[r²SCAN] YCoSn [No. 129]: net magnetic moment = 0.0 μB/atom
[RPBE] Ni2ZrSn [No. 225], compare: mixture: volume in RPBE = 16.12 Å³ per atom, formation energy in RPBE = -0.474 eV per atom; vs measured: volume = 15.38 Å³/atom (diffraction)
[r²SCAN] CoPt [P63/mmc]: formation energy = 0.0 eV/atom; vs measured: CoPt (P4/mmm): formation enthalpy = -26.8 kJ/mol (ordered)
[r²SCAN] LaCoNi4 [No. 191]: density = 8.53 g/cm³, energy above competing phases = 63 meV/atom, cohesive energy = 4.69 eV/atom, states at Fermi level = 0.95 per eV per atom
[HSE] ZnBe3WN4 [No. 160]: theoretical least direct gap = 2.69 eV
[r2SCAN+U] Ac2FeAlO6 [No. 155]: volume = 12 Å³/atom
[r2SCAN+rVV10] orthorhombic SiP [No. 36]: density = 2.36 g/cm³, energy above competing phases = -43 meV/atom, cohesive energy = 4.35 eV/atom; vs measured: density = 2.4 g/cm³ (powder)
[r²SCAN] CoNiIr3In2 [No. 194]: formation energy = 0.1 eV/atom
[r²SCAN] BaRh2Si2 [No. 139]: density = 6.43 g/cm³, energy above competing phases = 20 meV/atom, cohesive energy = 5.39 eV/atom, states at Fermi level = 0.23 per eV per atom
[G₀W₀@HSE06] Cu2ScO4 [C2/c]: least direct gap within one spin by G0W0 from HSE06 = 2.44 eV, splitting of the conduction edge between the spins by G0W0 from HSE06 = 0.00 eV, band gap by G0W0 from HSE06 = 2.35 eV, splitting of the valence edge between the spins by G0W0 from HSE06 = 0.00 eV
[a study of an altermagnet's splitting in HSE06 (with r2SCAN+U's k-mesh correction)] trirutile LiFe2F6 [No. 102] (remark: from a coarse k-mesh): mean altermagnetic splitting in HSE06 = 0.005 eV
[r²SCAN] Y7Ge [C2/m]: density = 4.60 g/cm³, energy above competing phases = 87 meV/atom, cohesive energy = 4.31 eV/atom, states at Fermi level = 0.60 per eV per atom
[HSE] Al4GeO8 [No. 35]: volume = 9 Å³/atom
[r2SCAN+U+rVV10] MnSnO4 [P2/c]: density = 6.33 g/cm³
[r²SCAN] VCu2Au [P4/mmm]: net magnetic moment = 0.0 μB/atom
[HSE] PdGeS3 [No. 51]: theoretical band gap = 1.9 eV